compound	space group	case	method	result	measured
MgBe2Se3	#9	-	HSE	calculated smallest valence-to-conduction band separation at the same k-point 3.84 eV; calculated band gap with SOC 3.41 eV	-
BaGaBi2	C2/c	-	r²SCAN+rVV10	particle elongation (Gibbs–Wulff construction) 1.37; flatness of the equilibrium crystal shape 1.05; relative area of the most exposed facet family in the Wulff construction 25 %; area-weighted mean surface energy from the Wulff construction 0.46 J/m²; E_form (5 nm NP) -0.469 eV atom⁻¹; equilibrium crystal shape (ECS) sphericity Ψ 0.92	-
PrPa2O6	#164	-	r²SCAN	V/N 13.9 Å³ per atom	-
MgHf5N6	C2/m	-	GGA-PBEsol	modulus of rigidity 179 GPa; modulus of elasticity 437 GPa	-
Ba3ZnB5O10(PO4)	#31	-	r²SCAN	magnetic moment per atom 0.00 μB per atom	-
CuNbTe2	#11	-	r²SCAN+rVV10	particle elongation (Gibbs–Wulff construction) 1.12; flatness of the equilibrium crystal shape 1.734; relative area of the most exposed facet family in the Wulff construction 45 %; area-weighted mean surface energy from the Wulff construction 0.61 J/m²; E_form (5 nm NP) -0.284 eV atom⁻¹; equilibrium crystal shape (ECS) sphericity Ψ 0.84	-
ordered CdSe0.5S0.5	#156	-	the study of doping limits (r²SCAN+rVV10, against HSE06's band edges)	n-type doping limit below the conduction band minimum -0.79 eV; p-type Fermi-level pinning energy above the valence-band maximum -0.23 eV; min(n-type doping limit below CBM, p-type doping limit above VBM) -0.79 eV	-
Y3C	#12	-	r²SCAN+D4	calculated density 4.48 g/cm^3; formation energy with respect to competing phases 53 meV per atom; density of states at the Fermi energy 0.63 per eV per atom	-
half-Heusler DyPtBi	-	-	r²SCAN	modulus of rigidity 47 GPa; modulus of elasticity 122 GPa	-
Hf4C3N	R-3m	(01-18) surface	r²SCAN	E_ads(H) from r2SCAN -0.275 eV	-
Li2W2O7	P-1	-	HSE	V/N 12.4 Å³ per atom	volume 12.26 Å³/atom (diffraction)
Sc2Mg2Ni	I4/mmm	-	r²SCAN+rVV10	calculated energy gap 0.00 eV	-